crystal	theory	V/N [Å^3/atom]	experiment
rock-salt indium mononitride	GFN1-xTB (tight binding)	14.3	InN (P63mc): volume = 15.39 Å³/atom (diffraction)